1. monoclinic IrP2 (space group P21/c), (010) surface plane, 14.5 Å slab: LDA (remark: doubtful: it includes the strain energy of another functional's geometry) surface formation energy 2.1 J/m²
2. CsMgTlTe2 (space group C2/m), (010) surface, 7.0 Å film: PBEsol average nearest-neighbour interatomic distance 3.000 Å, slab thickness between the outermost nuclei 5.488 Å, shortest nearest-neighbor distance 2.729 Å
3. cubic Co4B6O13 (space group I-43m), neutral Cu interstitial (Cu_i), vs. pure elements, 46 atoms/cell: PBEsol (remark: not the ground state) E_form 1.9 eV
4. orthorhombic Cs2Pt3S4 (space group Fmmm), neutral missing S atom (VS), 36 atoms per supercell: HSE06 computed maximum bandgap in the neighbourhood of the Fermi energy 2.132 eV, computed energy of the lowest unoccupied state relative to the highest occupied state 2.132 eV
5. Cu3Al4 (space group R-3m), (11-20) surface, 5.6 Å film: PBEsol vacuum work function 4.3 eV
6. trigonal Zr2TiS6 (space group P-3m1), P incorporated on the S sublattice (PS) (site 2 of 3), 1 out of 24: r2SCAN+D3(BJ)-ATM (remark: doubtful) energy of substitution 2.9 eV
7. monoclinic ScBi3O6 (space group P21/c), (010) surface plane, 6.2 Å slab: LDA computed lowest direct bandgap 2.388 eV
8. tetragonal La2Au3Zn4Ga (space group P-4m2): PBEsol average DOS within approximately ±0.4 eV of the Fermi level 0.620 states/eV per atom
9. orthorhombic MgScInS4 (space group Imma), As incorporated on the S sublattice (AsS) (next to 1 In, 2 Mg and 1 Sc), 1 out of 16: r2SCAN+D3(BJ) net spin magnetisation per cell 1 Bohr magnetons, maximum spin magnetic moment on a single atom 0.431 Bohr magnetons
10. L21 FeCo2Ga, (110) surface plane, 4.0 Å slab: PBEsol average DOS within approximately ±0.2 eV of the Fermi level 1.059 states/eV per atom, spin polarisation of the electronic states near the Fermi level -46.50 %, maximum spin magnetic moment on a single atom 2.712 Bohr magnetons
11. Ta4N5, (100) slab, around 14 angstroms thick, outermost nitrogen swapped out for carbon: optPBE-vdW average DOS within approximately ±0.2 eV of the Fermi level 0.300 states/eV per atom
12. tetragonal MnCo3 (space group I4/mmm), (100) surface plane, 8.6 Å slab: HSE06 (remark: doubtful) vacuum work function 4.0 eV
13. tetragonal Zr4NiP (space group P4/mcc): SevenNet-l3i5 (machine-learned potential) mean atomic volume 19 Å³ per atom
14. trigonal Ba3SrTa2O9 (space group P-3m1): PBEsol D_calc 7.219 g/cm³, average nearest-neighbour interatomic distance 2.171 Å, a-axis length 5.913 Å, c-axis length 7.639 Å, Ta–neighbour distance averaged over the 3 closest atoms 1.903 Å; vs measured: a = 5.95, c = 7.47 Å (powder)
15. BaSr3Sb2O (space group I4mm), Cl substituting for O, 1 in 5: SevenNet-l3i5 (machine-learned potential) energy of substitution 2.1 eV
16. cubic Li2PtH6 (space group Fm-3m), (111) surface plane, 7.6 Å slab: TASK ionization potential 6.6 eV